When rhombohedral BCTiW in #160 is calculated with RPBE, the ΔEf is -0.5 eV atom⁻¹. We ran PBEsol on a 2D form of zirconium disulfide and found that its ΔEf is -1.7 eV atom⁻¹. We ran LDA on hexagonal GaHf2Zr3 in #187 (remark: doubtful: it includes the strain energy of another functional's geometry) and found that its ΔEf is -0.1 eV atom⁻¹. We ran rev-vdW-DF2 on hexagonal MoS2Se2Ta in #187 and found that its ΔEf is -1.0 eV atom⁻¹. We ran PBE on trigonal O8Si3Zr in #156 and found that its ΔEf is -2.9 eV atom⁻¹. When B27 titanium monosilicide is calculated with r2SCAN, the ΔEf is -0.8 eV atom⁻¹. Experimentally, TiSi (Pnma) has a formation enthalpy of -143 kJ/mol, or -0.741 eV/atom (mass spectrometry). We ran PBE on Ca2NiGe3 in Pnnm and found that its ΔEf is -0.5 eV atom⁻¹. When orthorhombic tin carbide in #44 is calculated with LDA (remark: doubtful: it includes the strain energy of another functional's geometry), the ΔEf is 1.1 eV atom⁻¹. We ran PBE+D3 on trigonal silver gallium oxide in #156 (remark: doubtful: it includes the strain energy of another functional's geometry) and found that its ΔEf is -1.0 eV atom⁻¹. When BiSbSeTe2 in Pm is calculated with PET-OMAD-S+D3(BJ) (machine-learned potential), the ΔEf is -0.2 eV atom⁻¹. We ran PBEsol on CuZnO2 in R-3m and found that its ΔEf is -0.9 eV atom⁻¹. When tetragonal BrClI4Rb2Sn in #107 is calculated with PET-MAD-S 1.6 (machine-learned potential), the ΔEf is -1.3 eV atom⁻¹. When NaCl-type tin antimonide is calculated with PET-OMat-S (machine-learned potential), the ΔEf is 0.0 eV atom⁻¹. We ran LDA on orthorhombic Hf3NbO8 in #25 (remark: doubtful: it includes the strain energy of another functional's geometry) and found that its ΔEf is -3.6 eV atom⁻¹. We ran PBE on Ti2SiGe in Pmmm and found that its ΔEf is -0.5 eV atom⁻¹. We ran PBEsol on Li2HOCl in Pnma and found that its ΔEf is -1.7 eV atom⁻¹.